tetragonal Ba16Hf3Ti12SnO48 [#107] / DFT-HSE06 / calculated energy band gap: 3.7 eV
Pd8Ge2Te [C2/m] / DFT-HSE06 / calculated energy band gap: 0.0 eV
Pb6IrO12 [R-3] / DFT-PBEsol / calculated energy band gap: 0.0 eV
cubic aluminum phosphide, start: r²SCAN / GW (G₀W₀@r²SCAN) / calculated energy band gap: 2.6 eV; vs experiment: band gap 2.43 eV (zincblende, 300 K, indirect)
rhombohedral Bi15AlZr16O56 [#166] / DFT-HSE06 / calculated energy band gap: 4.0 eV
CaMnO3 [Pnma] / r²SCAN+U+rVV10 / calculated energy band gap: 1.3 eV; vs experiment: optical gap 1.55 eV (at room temperature, from the onset of optical conductivity)
rhombohedral YZn8Sc15O32 [#166] / DFT-HSE06 / calculated energy band gap: 4.8 eV
Y4BBr5 [C2/m] / DFT-r2SCAN / calculated energy band gap: 0.0 eV
monoclinic AuV47N24 [#8] / DFT-r2SCAN / calculated energy band gap: 0.0 eV
rhombohedral HgGaSbTe [#160] / r²SCAN+rVV10 / calculated energy band gap: 0.0 eV
orthorhombic MnFe5Ga4 [#47] / DFT-r2SCAN / calculated energy band gap: 0.0 eV
hexagonal HfRe2 [#194] / DFT-r2SCAN / calculated energy band gap: 0.0 eV; vs experiment: band gap 0 eV (a metal, no gap)
cubic ordered GaAs0.875P0.125 [#216], start: r²SCAN / GW (G₀W₀@r²SCAN) / calculated energy band gap: 1.6 eV
tetragonal AgCuMgSiTe4 [#82] / DFT-HSE06 / calculated energy band gap: 1.5 eV
monoclinic SnTaO3 [#5] / DFT-HSE06 / calculated energy band gap: 0.1 eV
monoclinic CCPS [#5] / DFT-HSE06 / calculated energy band gap: 1.9 eV